Calculated properties

Task: estimate the PBEsol+D3 result for the point defect Li_{i}^{×} in As2SSe2 [P-1] (50-atom cell, chemical potentials of the pure elements) (remark: doubtful: it includes the strain energy of another functional's geometry).
Answer: formation energy -1.6 eV

Task: estimate the MS-PBEl result for W2TaB6 [R-3m].
Answer: calculated band gap 0.0 eV

Task: estimate the HSE06 result for In2BP3 [I-4m2].
Answer: calculated smallest direct gap 1.088 eV and hole mass (harmonic mean over directions) 0.219 m_e

Q: What does r2SCAN+D3(BJ) give for the point defect Se_{I} (site 2 of 5) in CdI2 [P-3m1] (1/30 substitution)?
A: The lattice constant a is 4.258 Å, the lattice constant c is 34.45 Å, the mean distance from the doped site to its 3 nearest neighbours is 2.728 Å and the change in volume per atom is -0.413 %.

Q: What does PBEsol give for BiAs3Se6 [P2_1/m]?
A: The hole mass (harmonic mean over directions) is 0.512 m_e.

Task: estimate the r2SCAN+D3(BJ)-ATM+SOC result for a (100) slab of GaZn3Ba [I4mm] (9.0-Å-thick slab) (remark: doubtful).
Answer: density of states within about 0.2 eV of the Fermi level 0.552 states/eV per atom

Task: estimate the r2SCAN result for a (11-20) slab of BiMgO3 [R-3] (5.6-Å-thick slab).
Answer: surface energy 0.6 J/m²

Q: What does HSE12s give for KHBr2 [I4/mcm]?
A: The volume is 29 Å³ per atom.

Q: What does r2SCAN give for IrCaB [C2/m]?
A: The density of states within about 0.4 eV of the Fermi level is 0.262 states/eV per atom.

Q: What does LDA give for Rh substituting for Hf in HfS3 [P21/m] (1 in 8) (remark: doubtful: it includes the strain energy of another functional's geometry)?
A: The substitution energy is 5.3 eV.

Task: estimate the mBEEF result for a (100) slab of ZrPS [P4/nmm] (5.3-Å-thick slab).
Answer: work function 4.1 eV

Task: estimate the PET-MAD-S 1.6 (machine-learned potential) result for a (001) slab of Zn8Ag2Ir [Immm] (11.3-Å-thick slab).
Answer: surface energy 1.0 J/m²

Task: estimate the HSE06 result for a (11-20) slab of Au2Pd [R-3m] (8.5-Å-thick slab) (remark: doubtful: it includes the strain energy of another functional's geometry).
Answer: surface energy 1.2 J/m²

Q: What does TM give for a (100) slab of NiIrSrSb2 (slab thickness of about 11 Å, surface indexed in the ordered cell)?
A: The density of states within about 0.2 eV of the Fermi level is 0.651 states/eV per atom.

Task: estimate the PBEsol result for the point defect Al_{Ga}^{×} (site 2 of 2) in ordered IrGa0.75Al0.25 [P4/mmm] (32-atom host supercell).
Answer: density of states within about 0.4 eV of the Fermi level 0.308 states/eV per atom

Q: What does HSE06 give for GaCu3Mg2 [P6_3/mmc] (remark: doubtful: it includes the strain energy of another functional's geometry)?
A: The formation energy is -0.2 eV per atom.

Task: estimate the OFR2 result for Ca substituting for Sn in cubic BaSnO3 [Pm-3m] (1 in 8) (remark: doubtful: the moment doesn't fit the electron count, so bands are partly filled on this k-mesh).
Answer: net spin moment of the cell 1.063 μB and largest spin moment on one atom 0.056 μB

Task: estimate the HSE06 result for the (11-20) surface of CaAl2Si2-type BaMg2As2 [P-3m1] (6.7 Å film).
Answer: calculated band gap 1.3 eV

Task: estimate the HSE06 result for GaBP2 [Pmc2_1].
Answer: calculated widest gap near the Fermi level 0.933 eV and calculated gap between filled and empty levels 0.933 eV

Q: What does vdW-DF3-opt2 give for Ir2Nb2Mg [P4/mbm]?
A: The density of states within about 0.4 eV of the Fermi level is 0.649 states/eV per atom.

Q: What does PET-OMat-S (machine-learned potential) give for Ta2AlC MAX phase [P63/mmc]?
A: The formation energy is -0.6 eV per atom.

Q: What does BEEF-vdW give for a (100) slab of MnMg3O4 [I4/mmm] (6.4-Å-thick slab) (remark: not the ground state)?
A: The net magnetic moment is 0.6 μB per atom.

Q: What does r2SCAN give for the point defect Cl_{i}^{×} in TlKCl2 [R-3m] (28-atom host supercell)?
A: The net spin moment of the cell is 1 μB and the largest spin moment on one atom is 0.172 μB.

Q: What does PBEsol give for Mg6PSe5 [Cm] (closely spaced dopants) (remark: doubtful)?
A: The interaction energy of the pair (negative for attraction) is -1.690 eV.

Q: What does HSE06 give for a (010) slab of GaInTe3 [P2_1/c] (8.1-Å-thick slab)?
A: The calculated smallest direct gap is 1.790 eV.

Task: estimate the PBEsol result for a (010) slab of Mn3NaO6 [C2/m] (8.4-Å-thick slab).
Answer: ionization potential 4.8 eV

Q: What does EV93 give for a (100) slab of SnCoY [Pnma] (3.6-Å-thick slab)?
A: The electron affinity is 2.9 eV.

Q: What does PBE0 give for CsIO3 [Pmn21]?
A: The calculated band gap is 4.9 eV.
Experiment gives CsIO3 (R3m) a band gap of 4.2 eV (powder).

Q: What does r2SCAN+rVV10 give for the point defect Re_{Mo} in GaCoMo [F-43m] (1/8 substitution) (remark: doubtful)?
A: The substitution energy is 0.8 eV.

Task: estimate the PBEsol result for Zn2Li4SiGeS8 [C2] (remark: doubtful).
Answer: hole mass (harmonic mean over directions) 0.682 m_e

Q: What does PBEsol+DMFT give for Fe6PtPdNi4 [P4mm]?
A: The largest lasting moment of a d shell in the paramagnet is 2.458 μB and the largest instantaneous moment of a d shell is 2.717 μB.

Q: What does PBEsol give for Mg2Cd2STe3 [Cm]?
A: The volume is 31 Å³ per atom.